According to DFT (PBEsol), Al1 Ta4 W5 (P4/mmm) (+1% biaxial strain in the (001) plane) (remark: without LO-TO splitting) has a highest zone-center phonon of 344 cm⁻¹. According to PET-OMAD-S+D3(BJ) (machine-learned potential), sulfuryl azide fluoride (N3SO2F) (Cc) (at 0.5 GPa) (remark: without LO-TO splitting) has a highest zone-center phonon of 2291 cm⁻¹. According to DFT (PBEsol), Al4 Ge3 O14 Si1 (R-3m) (remark: without LO-TO splitting) has a highest zone-center phonon of 983 cm⁻¹. According to DFT (PBEsol), Ga1 In1 N2 (P3m1) (-3% uniaxial strain along [0001]) (remark: without LO-TO splitting) has a highest zone-center phonon of 661 cm⁻¹. According to PET-OMat-S (machine-learned potential), Ru2CuAl9 (P-3m1) (remark: without LO-TO splitting) has a highest zone-center phonon of 411 cm⁻¹. According to r2SCAN meta-GGA, NaBrF2 (P63/mmc) (-1% uniaxial strain along [0001]) (remark: without LO-TO splitting) has a highest zone-center phonon of 523 cm⁻¹. At the rigid-ion Morse (force field) level, O7 Si2 Sr1 Zr1 (C2) (remark: without LO-TO splitting) shows a highest zone-center phonon of 956 cm⁻¹. At the DFT (PBEsol) level, As3 Cu1 Pb2 (Cc) (remark: without LO-TO splitting) shows a highest zone-center phonon of 246 cm⁻¹. According to r2SCAN meta-GGA, Hf2RhAu3 (P4mm) (+0.5% uniaxial strain along [110]) (remark: without LO-TO splitting) has a highest zone-center phonon of 168 cm⁻¹. At the r2SCAN meta-GGA level, GePb2 (P3m1) (remark: without LO-TO splitting) shows a highest zone-center phonon of 186 cm⁻¹. According to HSEsol, Ti2MoAu (P4/mmm) (remark: without LO-TO splitting) has a highest zone-center phonon of 332 cm⁻¹. At the r2SCAN meta-GGA level, Ag2 Al2 S1 Se3 (Cm) (at 2 GPa) (remark: without LO-TO splitting) shows a highest zone-center phonon of 394 cm⁻¹. At the Stillinger-Weber (force field) level, Cd2 Se1 Te4 Zn3 (R3m) (remark: without LO-TO splitting) shows a highest zone-center phonon of 275 cm⁻¹. According to DFT (PBEsol), B1 P1 Si2 (I-42d) (remark: without LO-TO splitting) has a highest zone-center phonon of 766 cm⁻¹. According to DFT (PBEsol), full-Heusler MnCo2Ge (-4.5% biaxial strain in the (001) plane) (remark: without LO-TO splitting) has a highest zone-center phonon of 290 cm⁻¹. Experiment gives InS (Pnnm) a highest zone-centre phonon of 317.6 cm⁻¹ (single crystal, 300 K, Raman scattering). At the r2SCAN+rVV10 level, InS (R-3m) (remark: without LO-TO splitting) shows a highest zone-center phonon of 297 cm⁻¹. At the r2SCAN meta-GGA level, Ba2 Cd1 Mg1 Se6 Zn2 (C2/m) (+0.8% biaxial strain in the (010) plane) (remark: without LO-TO splitting) shows a highest zone-center phonon of 239 cm⁻¹. At the HSE06 hybrid DFT level, Co2 In1 Pd1 Sb1 (P3m1) (remark: without LO-TO splitting) shows a highest zone-center phonon of 296 cm⁻¹. At the DFT (PBEsol) level, CuNiGe3O8 (Cm) (-0.75% biaxial strain in the (100) plane) (remark: without LO-TO splitting) shows a highest zone-center phonon of 714 cm⁻¹. According to DFT (PBEsol), Ga1 La1 Li2 O4 (I-42m) (on the lattice of Li2LaAlO4) (remark: doubtful: two programs disagree under PBEsol; without LO-TO splitting) has a highest zone-center phonon of 624 cm⁻¹. At the HSE06 hybrid DFT level, As1 Te1 Y1 (P4/nmm) (at 3 GPa) (remark: without LO-TO splitting) shows a highest zone-center phonon of 198 cm⁻¹. At the HSEsol+SOC level, TiNbVW (F-43m) (at 6 GPa) (remark: without LO-TO splitting) shows a highest zone-center phonon of 250 cm⁻¹. According to HSE06 hybrid DFT, Ni2 Pd1 Ru1 (P4/mmm) (on the lattice of MnPdNi2) (remark: doubtful: it relaxed to a cell whose proportions differ from the given one's by over 8%; without LO-TO splitting) has a highest zone-center phonon of 256 cm⁻¹. At the DFT (PBEsol) level, Sr2GeO4 (P21/m) (at 4 GPa) (remark: without LO-TO splitting) shows a highest zone-center phonon of 746 cm⁻¹. At the DFT (PBEsol) level, Ga2 S4 Sb1 (I4/m) (+1.6% biaxial strain in the (001) plane) (remark: without LO-TO splitting) shows a highest zone-center phonon of 383 cm⁻¹. In the lab, unstrained Mg2Si (Fm-3m) shows a highest zone-centre phonon of 267 cm⁻¹ (at 300 K). According to HSE06 hybrid DFT, β-dimagnesium silicide (-1.5% biaxial strain in the (110) plane) (remark: without LO-TO splitting) has a highest zone-center phonon of 306 cm⁻¹. At the PET-MAD-S 1.6 (machine-learned potential) level, Ge3 Pb1 Ti8 (Imm2) (remark: without LO-TO splitting) shows a highest zone-center phonon of 300 cm⁻¹. At the HSE06 hybrid DFT level, Bi1 Cu2 La1 O2 Se2 (P4mm) (remark: without LO-TO splitting) shows a highest zone-center phonon of 442 cm⁻¹. According to r2SCAN meta-GGA, TiVGe (I4/mmm) (+1% uniaxial strain along [100], other dimensions held) (remark: without LO-TO splitting) has a highest zone-center phonon of 316 cm⁻¹. According to DFT (PBEsol), Hf3 Sb1 (Pm-3n) (on the lattice of Ti3Sb) (remark: without LO-TO splitting) has a highest zone-center phonon of 224 cm⁻¹. According to DFT (PBEsol), Ag2 Hg1 S4 Sn1 (I-42m) (remark: without LO-TO splitting) has a highest zone-center phonon of 326 cm⁻¹. At the N12 level, Cd3 Hg1 S2 Te2 (P3m1) (remark: without LO-TO splitting) shows a highest zone-center phonon of 272 cm⁻¹.